## Sr3Mg2Al9 (Immm)
HSEsol results
density: 2.94 g/cm3
formation energy ΔE_cp relative to the most competing phases: 24 meV/atom

## PdCrSbO6 (P42nm)
PBEsol+DMFT at 600 K, paramagnetic results
max. local √⟨m_z²⟩ (DMFT): 3.07 Bohr magnetons
maximum persistent local magnetic moment along one axis in the paramagnetic state (DMFT): 2.91 Bohr magnetons
paramagnetic DFT+DMFT gap: 1.56 eV

## Ni5Ce (#191)
DFT-r2SCAN results
remark: not an altermagnet
maximum spin polarization of the current over all directions: 0.00 %
maximum altermagnetic spin splitting: 0.00 eV
avg. altermagnetic splitting ΔE_avg: 0.000 eV

## Al3Na7O8 (#2)
r2SCAN+rVV10 results
magnetic moment: 0.0 μB/atom

## TiFeBiSrO6 (#146)
derived from the RPA on the spins' coupling (on r2SCAN+U's orbitals) results
energy gain of the best antiparallel spin arrangement over parallel alignment in the random phase approximation: 10 meV per magnetic atom

## AcSb (#225)
DFT-HSE06 results
remark: without spin-orbit coupling
calculated bandgap: 0.1 eV

## AlGaSb2 (#122)
r2SCAN+rVV10 results
atomic volume: 29 Å^3/atom

## MnFe7 (Fm-3m)
DFT-r2SCAN results
largest atomic magnetic moment: 3.51 Bohr magnetons
magnetisation μ_0M: 2.74 T
magnitude of the spin polarization at the Fermi level: 62 %
energy by which FM order is favored over the best competing order: 11 meV per magnetic atom

## CuV2O6 (P-1), (011) surface
DFT-r2SCAN results
remark: perhaps lowered by a distortion
γ_surf: 0.5 J/m²

## SrSiN2 (#14)
diffusion Monte Carlo on cohesion (with LDA's fixed nodes, against r2SCAN) results
DMC correction to E_coh: 0.00 eV per atom

## InScTe3 (#36)
DFT-r2SCAN results
density: 5.24 g/cm3
formation energy ΔE_cp relative to the most competing phases: 16 meV/atom
cohesion energy: 3.58 eV per atom

## Cu(C4H4N2)(NO3)2·2H2O (#15)
r2SCAN+rVV10 results
shear modulus G: 14 GPa
Young's modulus E: 37 GPa

## GaMn2C MAX phase (#194)
DFT-r2SCAN results
ΔE = E(FM) − E(lowest order, noncollinear included): 21 meV per magnetic atom

## Zn4TeSe3 (#121)
DFT-r2SCAN results
magnetic moment: 0.0 μB/atom

## Ta2La3N6 (#139)
DFT-r2SCAN results
atomic volume: 15 Å^3/atom
measured: volume 15.38 Å³/atom (293 K, diffraction)

## Fe5Si3 (P63/mcm)
DFT-r2SCAN results
density: 6.61 g/cm3
formation energy ΔE_cp relative to the most competing phases: 6 meV/atom
cohesion energy: 4.91 eV per atom
D(E_F): 0.56 per eV per atom
measured: density 6.474 g/cm³ (X-ray)

## Na4OCl2 (#139)
DFT-r2SCAN results
calculated bandgap: 2.7 eV

## inverse perovskite InTi3C
DFT-r2SCAN results
density: 5.93 g/cm3
formation energy ΔE_cp relative to the most competing phases: -10 meV/atom
cohesion energy: 5.46 eV per atom
D(E_F): 0.63 per eV per atom

## Pd13Fe3 (#38)
DFT-r2SCAN results
largest atomic magnetic moment: 3.56 Bohr magnetons
magnetisation μ_0M: 0.72 T
magnitude of the spin polarization at the Fermi level: 61 %
energy by which FM order is favored over the best competing order: 58 meV per magnetic atom

## MnScGe2 (#55)
DFT-r2SCAN results
calculated bandgap: 0.0 eV

## PdTi3O (#140)
DFT-r2SCAN results
remark: the magnetic order is undecided
largest atomic magnetic moment: 0.37 Bohr magnetons
magnetisation μ_0M: 0.23 T
magnitude of the spin polarization at the Fermi level: 19 %
energy by which FM order is favored over the best competing order: 4 meV per magnetic atom

## SiTe (#36)
DFT-r2SCAN results
ΔE_f: 0.0 eV per atom

## MoTi4C5 (#87)
DFT-r2SCAN results
ΔE_f: -0.8 eV per atom

## InTi2N MAX phase
DFT-r2SCAN results
density: 6.52 g/cm3
formation energy ΔE_cp relative to the most competing phases: -52 meV/atom
cohesion energy: 5.34 eV per atom
D(E_F): 0.55 per eV per atom
measured: density 6.54 g/cm³ (theoretical density from lattice parameters)

## A15 IrNb3, (310) surface
DFT-r2SCAN results
electron work function: 4.1 eV

## delta′-Ti2N (I41/amd)
DFT-r2SCAN results
shear modulus G: 115 GPa
Young's modulus E: 287 GPa

## Mg5SeS4 (R-3m)
DFT-r2SCAN results
atomic volume: 18 Å^3/atom

## Ga2BaSiS6 (#1), (001) surface
DFT-r2SCAN results
remark: may be polar
γ_surf: 0.5 J/m²

## X2-Sc2SiO5 (#15)
DFT-r2SCAN results
bulk modulus: 134 GPa

## MgSc6Si2S14 (P3)
DFT-HSE06 results
calculated bandgap: 2.8 eV

## Al5LiS8 (#111)
diffusion Monte Carlo on cohesion (with LDA's fixed nodes) results
DMC atomization energy per atom: 4.43 eV per atom

## GeSb4Se7 (#164)
HSE06 with spin-orbit coupling results
calculated bandgap: 0.0 eV